DFT results

| compound | space group | case | experiment | functional | remark | result |
|---|---|---|---|---|---|---|
| V3TaC4 | Pm-3m, cubic | - | - | r2SCAN+rVV10 | doubtful: it includes the strain energy of another functional's geometry | formation energy per atom -0.59 eV atom⁻¹ |
| W7Cu | C2/m | on the lattice of W7Ag | - | PBEsol | - | room-temperature resistivity 17.5 micro-ohm cm |
| ZnGePSb | Cc, monoclinic | - | - | PET-OMat-S (machine-learned potential) | - | ΘD (elastic) 303.0 K |
| ZnPt2Sc | I4/mmm, tetragonal | - | - | vdW-DF3-opt1 | - | formation energy per atom -1.01 eV atom⁻¹ |
| Rh2Pd | I4/mmm, tetragonal | - | - | PET-OMat-S (machine-learned potential) | - | mean atomic volume 14.5 A^3/atom |
| Cd4Cu4S7Se | P3m1 | - | - | r2SCAN | - | mean density of states in a window of roughly ±0.4 eV centred on EF 0.629 states/eV per atom |
| NiSiO3 | R-3 | on the lattice of NiGeO3 | - | PBEsol | - | maximum site-projected spin moment 1.584 Bohr magnetons |
| AgAu2 | I4/mmm, tetragonal | - | - | HSE06 | - | mean density of states in a window of roughly ±0.2 eV centred on EF 0.242 states/eV per atom; mean magnitude of the group velocity on the Fermi surface 13.38 10⁵ m/s |
| Sc2HfNbO | P4/mmm | - | - | PBEsol | - | formation energy per atom -1.14 eV atom⁻¹ |
| Au2Y2S3O | Pm, monoclinic | - | - | r2SCAN | doubtful: it relaxed to a cell whose proportions differ from the given one's by over 8% | static dielectric constant 11.7 |
| chalcopyrite GaCuTe2 | - | -0.75% [001] uniaxial strain | unstrained GaCuTe2 (chalcopyrite, I-42d): band gap 1.23 eV | RS-DDH | - | computed min. direct gap 1.041 eV |
| CdAuCuGeS3Te | P1, triclinic | at p = 4 GPa | - | HSE06 | - | mean atomic volume 21.9 A^3/atom |
| Cd4S2SeTe | P3m1 | - | - | PBEsol | - | formation energy per atom -0.53 eV atom⁻¹ |
| Ti2Zr2GeSi | P4mm, tetragonal | biaxial ε∥ = -1%, (001) plane | - | r2SCAN | - | mean density of states in a window of roughly ±0.2 eV centred on EF 0.822 states/eV per atom; strain energy per atom 3.087 meV atom⁻¹; avg. in-plane stress (+ = tension) -2.763 GPa |
| MgCaS2 | P4/mmm, tetragonal | +3.6% biaxial strain in (001), no Poisson relaxation | - | PBEsol | - | strain energy per atom 24.75 meV atom⁻¹; avg. in-plane stress (+ = tension) 4.967 GPa |
| W3B2 | P4/mbm, tetragonal | - | - | HISS | - | mean atomic volume 11.3 A^3/atom |
| LiH3SO | C2/m | - | - | LDA | doubtful: it includes the strain energy of another functional's geometry | energy of mixing ΔE_mix (reference states: LiH3O2 and LiH3S2, both in space group C2/m) 73.10 meV atom⁻¹ |
| AlMg2AgTe4 | I-42m, tetragonal | at p = 1.5 GPa | - | HSE06 | - | lowest q = 0 optical phonon frequency ν_opt (minus sign if imaginary) 37.51 cm-1 |
| Zn2Rh6CaSr3 | R3m, rhombohedral | - | - | SG4 | - | mean atomic volume 18.3 A^3/atom |
| PoSe2 | C2/m | - | - | HSE06+D3(BJ) | - | computed min. direct gap 0.913 eV; Hill shear modulus 24.18 GPa; VRH-averaged elastic modulus E 60.37 GPa; Hill-averaged Poisson ratio 0.248 |
| WBaF6 | Fm-3m, cubic | +2% [001] uniaxial strain | - | optB88-vdW | doubtful: the average over energy may be far from the value at the Fermi level itself, and can even change the other way | mean density of states in a window of roughly ±0.2 eV centred on EF 1.951 states/eV per atom |
| SnBaS3 | R-3c, rhombohedral | - | - | LDA | doubtful: it includes the strain energy of another functional's geometry | formation energy per atom -1.16 eV atom⁻¹ |
| C | R-3m, rhombohedral | +1.2% [0001] uniaxial strain | unstrained C (diamond, Fd-3m): band gap 5.4 eV (300 K) | LDA | - | computed Eg 0.00 eV |
| ZnMg5O6 | P-6m2, hexagonal | at p = 4 GPa | - | PBEsol0 | - | computed Eg 5.14 eV |
| GaPdBa | P4/nmm, tetragonal | - | - | PBEsol+SOC | - | computed Eg 0.00 eV |
| Rh3Ca2P | R-3m, rhombohedral | - | - | PBEsol | without LO-TO splitting | highest optical phonon frequency at Γ 297 cm-1 |
| Hg4Br3Cl3I2 | Fmm2, orthorhombic | - | - | PBEsol+D3(BJ) | doubtful: it includes the strain energy of another functional's geometry | energy of mixing ΔE_mix (reference states: Hg2Br3I and Hg2Cl3I, both in space group Pmm2) 4.026 meV atom⁻¹ |
| AsOF | Pna21, orthorhombic | +3% [001] uniaxial strain | - | rVV10 | doubtful: it relaxed to a cell whose proportions differ from the given one's by over 8% | lowest q = 0 optical phonon frequency ν_opt (minus sign if imaginary) 55.77 cm-1 |
| Hf2ScB6 | P6/mmm, hexagonal | - | - | PBEsol | - | lowest q = 0 optical phonon frequency ν_opt (minus sign if imaginary) 179.4 cm-1; ab-plane electron-phonon resistivity at 300 K 5.348 micro-ohm cm; c-axis electron-phonon resistivity at 300 K 6.625 micro-ohm cm; λe-ph 0.189; average distance an electron travels between collisions at 300 K 25.86 nm |
| Hg2Cd2SeTe3 | R3m, rhombohedral | - | - | PBEsol | - | lowest q = 0 optical phonon frequency ν_opt (minus sign if imaginary) 17.98 cm-1 |
| Ga2LiCsS4 | I-4, tetragonal | - | - | r2SCAN+D3(BJ) | doubtful: it includes the strain energy of another functional's geometry | formation energy per atom -1.11 eV atom⁻¹ |
| SrSiN2 | I-42d, tetragonal | keeping the SrGeN2 lattice | unstrained SrSiN2 (P21/c): optical gap 4.2 eV (roughly, at an unstated temperature) | TASK | - | computed Eg 4.35 eV |